{"formula": "cubic SrZrO3", "sg": "Pm-3m", "experimental value": "SrZrO3 (Pnma): volume 13.79 Å³/atom (diffraction)", "xc": "MACE-MPA-0 (machine-learned potential)", "volume per atom [A^3/atom]": 14.8}
{"formula": "AlBN2", "case": "(11-20) film, ≈8-Å-thick layer, film plane {110} in the underlying cubic frame, outermost Al exchanged for As", "xc": "PBEsol", "avg. NN distance rNN [Å]": 1.609, "separation of the outermost nuclei along the surface normal [Å]": 7.749, "distance from a substituted site to the nearest host atom in the film [Å]": 1.895}
{"formula": "NaCl-type RbH", "experimental value": "a = 6.05 Å (powder, 300 K), density 2.6 g/cm³ (rock salt, direct determination)", "xc": "PBEsol", "a [Å]": 5.926, "crystal density [g/cc]": 2.761, "avg. NN distance rNN [Å]": 2.963, "min. internuclear distance [Å]": 2.963}
{"formula": "CuAl3", "sg": "Pm-3m", "case": "(111) surface, 9.0 Å film", "xc": "r²SCAN+rVV10", "remark": "doubtful: it includes the strain energy of another functional's geometry", "γ_surf [J m⁻²]": 0.97}
{"formula": "rhombohedral Bi", "sg": "R-3m", "experimental value": "volume 35.39 Å³/atom (diffraction)", "xc": "r²SCAN+rVV10", "volume per atom [A^3/atom]": 35.6}
{"formula": "PtSSe", "sg": "P21/m", "case": "P substituting for Se, 25% P", "xc": "revPBE", "remark": "doubtful: the average over energy may be far from the value at the Fermi level itself, and can even change the other way", "N(E) within ~0.4 eV of EF [states/eV per atom]": 0.199}
{"formula": "Th3Si2(101)", "sg": "P4/mbm", "case": "d_slab = 7.3 Å", "xc": "PBEsol", "work function [eV]": 3.30}
{"formula": "ordered Si1.5Ge0.5C(100)", "sg": "I-4m2", "case": "d_slab = 6.6 Å", "xc": "MACE-MPA-0 (machine-learned potential)", "γ_surf [J m⁻²]": 1.50}
{"formula": "rutile MgF2", "sg": "P4_2/mnm", "case": "neutral F vacancy (VF), 24 atoms per supercell", "xc": "r2SCAN", "net μ_spin per cell [μ_B]": 1, "maximum spin magnetic moment on a single atom [μ_B]": 0.019}
{"formula": "HfMoNi2Si8", "sg": "P2/m", "xc": "PBE", "volume per atom [A^3/atom]": 15.1}
{"formula": "In2CTe", "sg": "R3m", "xc": "PET-OMat-S (machine-learned potential)", "volume per atom [A^3/atom]": 25.6}
{"formula": "B32 NaTl(001)", "case": "d_slab = 13.4 Å", "xc": "r²SCAN+SOC", "remark": "doubtful", "N(E) within ~0.2 eV of EF [states/eV per atom]": 0.422}